DFT results

| Crystal | Symmetry | System | Functional | Result | experiment |
|---|---|---|---|---|---|
| orthorhombic Li3(OH)2I | Cmcm | - | r²SCAN+D4 | crystal density 2.37 g/cm^3 | - |
| CaNi2Ga3 | P6/mmm | - | DFT-r2SCAN | crystal density 6.43 g/cm^3; ΔE vs. competing phases 60 meV per atom; cohesive energy 3.77 eV per atom; total DOS at the Fermi energy 0.59 per eV per atom | - |
| monoclinic zinc succinate | C2 | - | DFT-r2SCAN | formation enthalpy -0.81 eV per atom | - |
| monoclinic RbLuHfO4 | P2/m | - | r²SCAN, of the electrons alone, at long wavelengths | linear birefringence 0.278; refr. index 1.774 | - |
| tetragonal LiLaO2 | P4/nmm | - | r²SCAN+rVV10 | minimum optical vibrational frequency 33 cm-1; highest zone-centre phonon wavenumber with the longitudinal-optical (LO) correction 626 cm-1; total bandwidth of hyperbolic dispersion 350 cm-1 | - |
| hexagonal SrZn5 | P6/mmm | - | r²SCAN+rVV10 | crystal density 6.42 g/cm^3; ΔE vs. competing phases 24 meV per atom; cohesive energy 1.96 eV per atom; total DOS at the Fermi energy 0.32 per eV per atom | - |
| monoclinic NaLuGeS4 | P2_1 | - | DFT-r2SCAN | formation enthalpy -1.32 eV per atom | - |
| ullmannite-type PdSbTe | - | - | DFT-r2SCAN | solar absorptivity of a planar surface 43 %; plasmonic quality factor −ε1/ε2 at 633 nm 0.00; reflectivity R(λ = 633 nm) 53 %; light transmittance τv of a layer of thickness 10 nm under daylight illumination 20 % | - |
| AgNbO3 | Pm-3m | - | DFT-r2SCAN | formation enthalpy -2.05 eV per atom | - |
| alpha-PbSnF4 | P4/nmm | - | DFT-r2SCAN | magnetization M 0.00 μB per atom | - |
| monoclinic La2C2I | C2/c | - | r²SCAN, from the Fermi surface | average unscreened plasma frequency 2.65 eV | - |
| TiWRe2 | Fm-3m | - | DFT-PBEsol | resistivity ρ at 300 K 9.7 μΩ·cm | - |
| tetragonal LiAl3 | P4/mmm | - | DFT-r2SCAN | magnetization M 0.00 μB per atom | - |
| tetragonal KNa3Al4Si4O16 | I-4 | - | DFT-r2SCAN | crystal density 2.50 g/cm^3; ΔE vs. competing phases 27 meV per atom; cohesive energy 5.92 eV per atom | KNa3Al4Si4O16 (nepheline, P63): density = 2620 kg/m³, or 2.62 g/cm³ |
| LiScS2 | P3m1 | - | DFT-r2SCAN | static relative permittivity 13.3 | - |
| cubic LaRu4Sb12 | Im-3 | - | PBEsol, Reuss's bound at 300 K | Reuss lower bound on the bulk modulus at room temperature from GGA-PBEsol 102.4 GPa | bulk modulus = 98 GPa (filled skutterudite) |
| hexagonal KGeAs | P6_3mc | - | DFT-r2SCAN | crystal density 3.79 g/cm^3; ΔE vs. competing phases 34 meV per atom; cohesive energy 2.93 eV per atom | - |
| LuAuSe2 | Pnnm | - | DFT-PBE | crystal density 8.79 g/cm^3; ΔE vs. competing phases 91 meV per atom; cohesive energy 4.19 eV per atom | - |
| Sc2(SO4)3 | R-3c | - | r²SCAN+rVV10 | crystal density 2.55 g/cm^3; ΔE vs. competing phases -307 meV per atom; cohesive energy 5.33 eV per atom | Sc2(SO4)3 (rhombohedral, R-3): density = 2.565 g/cm³ (powder, X-ray) |
| monoclinic ZnAlSbTe | Cm | - | DFT-r2SCAN | formation enthalpy -0.39 eV per atom | - |
| orthorhombic Ti3N3ICl2 | Pmmm | - | optB86b-vdW | magnetization M 0.00 μB per atom | - |
| orthorhombic NaBaSb | Pnma | - | r²SCAN+rVV10, averaged at 300 K | mean hole effective mass mh* 0.74 m₀ | - |
| hexagonal YMgPb | P6_3/mmc | - | DFT-r2SCAN | formation enthalpy -0.46 eV per atom | - |
| Be2P2O7 | C2/m | - | r²SCAN, of the electrons alone, at long wavelengths | linear birefringence 0.022; refr. index 1.496 | - |
| rhombohedral Ra3Au2 | R-3m | - | isotropic Eliashberg theory in r²SCAN | r2SCAN-based critical temperature within the isotropic Migdal–Eliashberg formalism 0.0 K | - |
| orthorhombic Nd2TiO2Se3 | Cmcm | - | DFT-r2SCAN | high-frequency dielectric constant 9.05; minimum optical vibrational frequency -97 cm-1; highest zone-centre phonon wavenumber with the longitudinal-optical (LO) correction 597 cm-1; highest principal index of refraction 3.37; largest principal component of the Born dynamical charge on titanium 8.77 e | - |
| trigonal LiCrTe2 | P-3m1 | - | r²SCANh | electronic band gap (r2SCANh hybrid meta-GGA) 0.92 eV; r²SCANh direct–fundamental gap difference 0.38 eV | - |
| monoclinic lanthanum vanadate | - | - | DFT-r2SCAN | bulk modulus B0 105 GPa | bulk modulus = 99 GPa (equation of state) |
| ZrTiO4 | Pc | - | DFT-r2SCAN | static relative permittivity 56.3 | ZrTiO4 (alpha-PbO2 type, Pbcn): static permittivity = 42.4 (ceramic, at 8.3 GHz) |
| monoclinic CsAg(OH)2 | C2 | - | DFT-r2SCAN | crystal density 4.43 g/cm^3; ΔE vs. competing phases 44 meV per atom; cohesive energy 3.31 eV per atom | - |
| hexagonal Ti2Sn | P6_3/mmc | - | r²SCAN+rVV10 | spectral width of the hyperbolic region 0.00 eV; chroma C* 7; L* value 77; color coordinate a* -2; yellowness (b*) 6; minimum principal-axis plasma energy ħω_p,min 1.30 eV | - |
| cubic nickel diphosphide | - | temperature: 300 | scattering in proportion to the density of states in r²SCAN with spin-orbit coupling | Seebeck coefficient α (no doping, 300 K, 1/τ ∝ DOS) 99 uV/K | - |